Within DFT (PBEsol), InGa3O6 (space group Cm) (at 3 GPa) is found to have a lattice parameter a of 11.23 Å, a b-axis length of 3.081 Å, a unit-cell edge length c of 6.459 Å, a theoretical density of 6.479 g/cm^3, an average distance from each atom to its closest neighbor of 1.915 Å and a smallest first-neighbour distance of gallium of 1.805 Å.

VNb2N3 (space group P-3m1) (at 1.5 GPa) was studied in DFT (PBEsol), where its lattice parameter a equals 3.021 Å, its unit-cell edge length c equals 7.431 Å, its theoretical density equals 7.881 g/cm^3 and its average distance from each atom to its closest neighbor equals 2.123 Å.

Si2GeSn (space group R3m) was studied in DFT (PBEsol), where its lattice parameter a equals 4.065 Å, its unit-cell edge length c equals 20.12 Å, its theoretical density equals 4.282 g/cm^3, its average distance from each atom to its closest neighbor equals 2.450 Å, its smallest first-neighbour distance of silicon equals 2.397 Å and its maximum first-shell bond length around silicon equals 2.594 Å.

RhEuP (space group P213) was studied in PBE+U, where its lattice parameter a equals 6.320 Å.

Within DFT (PBE), Ti2VCN2 (space group P3m1) is found to have a lattice parameter a of 2.992 Å, a unit-cell edge length c of 7.306 Å, a theoretical density of 5.472 g/cm^3 and an average distance from each atom to its closest neighbor of 2.094 Å.

CoNi3Si8 (space group R-3m) was studied in DFT (PBE), where its lattice parameter a equals 3.825 Å, its unit-cell edge length c equals 37.49 Å, its theoretical density equals 4.822 g/cm^3, its average distance from each atom to its closest neighbor equals 2.322 Å and its smallest first-neighbour distance of silicon equals 2.286 Å.

In the lab, unstrained LiH (Fm-3m) shows a = 4.083 Å (298 K, X-ray diffraction). In the lab, unstrained LiH (NaCl type, Fm-3m) shows a density of 0.769 g/cm³. LiH (space group Fm-3m) (+0.8% uniaxial strain along [111]) was studied in DFT (PBEsol), where its lattice parameter a equals 3.983 Å, its theoretical density equals 0.836 g/cm^3, its average distance from each atom to its closest neighbor equals 1.991 Å, its smallest first-neighbour distance of hydrogen equals 1.991 Å, its maximum first-shell bond length around hydrogen equals 1.991 Å and its average Poisson strain equals -0.030 %.

Within DFT (PBEsol), Ti2ZrBa3O9 (space group P4mm) (at 20 GPa) is found to have a lattice parameter a of 3.933 Å, a unit-cell edge length c of 11.71 Å, a theoretical density of 6.811 g/cm^3, an average distance from each atom to its closest neighbor of 2.094 Å, a smallest first-neighbour distance of oxygen of 1.883 Å and a maximum first-shell bond length around oxygen of 2.062 Å.

Experimentally, unstrained GaSe (3-layer polytype, R3m) has a = 3.755, c = 23.92 Å. Experimentally, unstrained GaSe (hexagonal, P63/mmc) has a density of 5.03 g/cm³. Within PBE+D3(BJ), γ-gallium selenide (space group R3m) (-3% biaxial strain in the (0001) plane) is found to have a lattice parameter a of 3.660 Å, a unit-cell edge length c of 24.20 Å, a theoretical density of 5.277 g/cm^3, an average distance from each atom to its closest neighbor of 2.442 Å, a smallest first-neighbour distance of gallium of 2.438 Å and a maximum first-shell bond length around gallium of 2.446 Å.

Ge3Si3N8 (space group R3) (+1.5% uniaxial strain along [0001]) was studied in DFT (PBEsol), where its lattice parameter a equals 9.346 Å, its unit-cell edge length c equals 5.841 Å, its theoretical density equals 4.670 g/cm^3, its average distance from each atom to its closest neighbor equals 1.768 Å, its smallest first-neighbour distance of silicon equals 1.741 Å and its maximum first-shell bond length around silicon equals 1.786 Å.

Within DFT (LDA), MoW (space group Cmmm) is found to have a lattice parameter a of 3.129 Å, a b-axis length of 4.420 Å, a unit-cell edge length c of 4.432 Å, a theoretical density of 15.16 g/cm^3, an average distance from each atom to its closest neighbor of 2.708 Å and a smallest first-neighbour distance of molybdenum of 2.708 Å.

Within DFT (PBEsol), BiScAl2O6 (space group I-42m) (at 4 GPa) is found to have a lattice parameter a of 5.150 Å, a unit-cell edge length c of 7.415 Å, a theoretical density of 6.822 g/cm^3 and an average distance from each atom to its closest neighbor of 1.955 Å.

In the lab, CsPbCl3 (cubic perovskite, Pm-3m) shows a density of 4.168 g/cm³ (323 K, X-ray density). Within DFT (PBEsol), CsPbCl3 (cesium lead chloride) (space group R3m) is found to have a lattice parameter a of 7.938 Å, a unit-cell edge length c of 9.724 Å, a theoretical density of 4.192 g/cm^3, an average distance from each atom to its closest neighbor of 3.027 Å, a smallest first-neighbour distance of cesium of 3.910 Å and a maximum first-shell bond length around cesium of 4.029 Å.

SnSi5C6 (space group P3m1) (+3% uniaxial strain along [11-20]) was studied in DFT (LDA), where its lattice parameter a equals 3.151 Å, its unit-cell edge length c equals 15.47 Å, its theoretical density equals 4.061 g/cm^3, its average distance from each atom to its closest neighbor equals 1.892 Å, its smallest first-neighbour distance of silicon equals 1.845 Å and its maximum first-shell bond length around silicon equals 1.945 Å.

InMnDy (space group Pnma) was studied in DFT (PBE), where its lattice parameter a equals 7.225 Å, its b-axis length equals 4.712 Å and its unit-cell edge length c equals 8.093 Å.

Within DFT (PBEsol), Co2PAs (space group Pmc21) (-1.2% biaxial strain in the (001) plane) is found to have a lattice parameter a of 3.295 Å, a b-axis length of 5.578 Å, a unit-cell edge length c of 5.186 Å, a theoretical density of 7.795 g/cm^3, an average distance from each atom to its closest neighbor of 2.225 Å and a smallest first-neighbour distance of arsenic of 2.278 Å.

As measured, TiAl3 (I4/mmm) at ambient pressure has a density of 3.36 g/cm³. As measured, TiAl3 (tetragonal, I4/mmm) at ambient pressure has a = 3.848 Å. D022 titanium trialuminide (at 4.5 GPa) was studied in DFT (PBEsol), where its lattice parameter a equals 3.769 Å, its unit-cell edge length c equals 8.445 Å, its theoretical density equals 3.565 g/cm^3, its average distance from each atom to its closest neighbor equals 2.665 Å, its smallest first-neighbour distance of titanium equals 2.665 Å and its maximum first-shell bond length around titanium equals 2.830 Å.

PtNi3Ga4 (space group R3) was studied in DFT (PBE), where its lattice parameter a equals 6.723 Å, its unit-cell edge length c equals 8.275 Å, its theoretical density equals 9.997 g/cm^3 and its average distance from each atom to its closest neighbor equals 2.449 Å.

In the lab, VO2 (I4/m) shows a = 8.476, c = 3.824 Å (VO2 (A_H)). In the lab, VO2 (monoclinic, P21/c) shows a density of 4.65 g/cm³ (X-ray density). VO2 (vanadium dioxide) (space group I4/m) was studied in DFT (PBE), where its lattice parameter a equals 10.12 Å, its unit-cell edge length c equals 2.846 Å, its theoretical density equals 3.782 g/cm^3, its average distance from each atom to its closest neighbor equals 1.847 Å, its smallest first-neighbour distance of oxygen equals 1.832 Å and its maximum first-shell bond length around oxygen equals 2.102 Å.

Within DFT (PBEsol), FeCoPtNi (space group Pm) (-1.5% uniaxial strain along [100]) is found to have a lattice parameter a of 6.890 Å, a b-axis length of 2.627 Å, a unit-cell edge length c of 8.607 Å, a theoretical density of 12.86 g/cm^3, an average distance from each atom to its closest neighbor of 2.475 Å and a smallest first-neighbour distance of cobalt of 2.445 Å.

SnAuCuPd (space group Pmm2) (-2.4% biaxial strain in the (100) plane) was studied in DFT (r2SCAN), where its lattice parameter a equals 4.645 Å, its b-axis length equals 5.846 Å, its unit-cell edge length c equals 4.736 Å, its theoretical density equals 12.54 g/cm^3, its average distance from each atom to its closest neighbor equals 2.715 Å and its smallest first-neighbour distance of palladium equals 2.710 Å.

Within DFT (PBE), Nb2ScKO6 (space group P4/mmm) (at 10 GPa) is found to have a lattice parameter a of 3.949 Å, a unit-cell edge length c of 7.819 Å, a theoretical density of 4.983 g/cm^3, an average distance from each atom to its closest neighbor of 2.113 Å, a smallest first-neighbour distance of scandium of 2.641 Å and a maximum first-shell bond length around scandium of 2.792 Å.

When unstrained YPtBi (F-43m) is measured, a = 6.652 Å (single crystal, 250 K, single-crystal X-ray diffraction). YPtBi (yttrium platinum bismuthide) (space group F-43m) (-2% uniaxial strain along [111]) was studied in DFT (PBE), where its lattice parameter a equals 6.728 Å, its theoretical density equals 10.75 g/cm^3, its average distance from each atom to its closest neighbor equals 2.879 Å, its smallest first-neighbour distance of yttrium equals 2.879 Å, its maximum first-shell bond length around yttrium equals 2.925 Å and its average Poisson strain equals 0.615 %.

Within PBE+U, Ni5Cr2Li5O12 (space group C2) is found to have a lattice parameter a of 5.024 Å, a b-axis length of 8.902 Å, a unit-cell edge length c of 9.745 Å and a conventional unit cell angle β of 100.8 deg.

Within DFT (PBE), Zr3HfO8 (space group P1) (-4.5% biaxial strain in the (001) plane) is found to have a lattice parameter a of 4.947 Å, a b-axis length of 4.995 Å, a unit-cell edge length c of 5.572 Å, a theoretical density of 7.061 g/cm^3, an average distance from each atom to its closest neighbor of 2.030 Å and a smallest first-neighbour distance of zirconium of 1.995 Å.

Within DFT (r2SCAN), Mg3Cd2Zn3Se8 (space group Cmm2) is found to have a lattice parameter a of 8.305 Å, a b-axis length of 8.307 Å, a unit-cell edge length c of 11.81 Å, a theoretical density of 4.589 g/cm^3 and an average distance from each atom to its closest neighbor of 2.521 Å.

Ni7Hf4Ge6 (space group Im-3m) was studied in DFT (r2SCAN), where its lattice parameter a equals 7.839 Å, its theoretical density equals 10.76 g/cm^3, its average distance from each atom to its closest neighbor equals 2.516 Å, its smallest first-neighbour distance of nickel equals 2.434 Å and its maximum first-shell bond length around nickel equals 2.476 Å.

FePbGeTaO6 (space group F-43m) was studied in DFT (PBE), where its lattice parameter a equals 8.006 Å, its theoretical density equals 7.929 g/cm^3 and its average distance from each atom to its closest neighbor equals 2.160 Å.

Within DFT (PBEsol), VTaN2 (space group P3m1) (at 1.5 GPa) is found to have a lattice parameter a of 3.051 Å, a unit-cell edge length c of 5.724 Å, a theoretical density of 9.354 g/cm^3, an average distance from each atom to its closest neighbor of 1.891 Å, a smallest first-neighbour distance of tantalum of 1.991 Å and a maximum first-shell bond length around tantalum of 2.102 Å.

AlIn2P2As (space group P3m1) (-3% biaxial strain in the (0001) plane) was studied in DFT (PBE), where its lattice parameter a equals 4.037 Å, its unit-cell edge length c equals 10.35 Å, its theoretical density equals 4.476 g/cm^3, its average distance from each atom to its closest neighbor equals 2.463 Å, its smallest first-neighbour distance of phosphorus equals 2.369 Å and its maximum first-shell bond length around phosphorus equals 2.559 Å.

Measurements on TiO2 (Pbcn) find a = 4.531, b = 5.501, c = 4.906 Å (powder, on the paper's own axes) and a density of 4350 kg/m³ (α-PbO2 type, theoretical density from unit cell). titanium dioxide-II (space group Pbcn) was studied in DFT (PBEsol), where its lattice parameter a equals 4.538 Å, its b-axis length equals 5.495 Å, its unit-cell edge length c equals 4.879 Å, its theoretical density equals 4.361 g/cm^3, its average distance from each atom to its closest neighbor equals 1.867 Å and its smallest first-neighbour distance of titanium equals 1.867 Å.

ZrHf3O8 (space group P-42m) (-2% uniaxial strain along [001]) was studied in DFT (r2SCAN), where its lattice parameter a equals 5.079 Å, its unit-cell edge length c equals 5.105 Å, its theoretical density equals 9.518 g/cm^3, its average distance from each atom to its closest neighbor equals 2.066 Å and its average Poisson strain equals 0.228 %.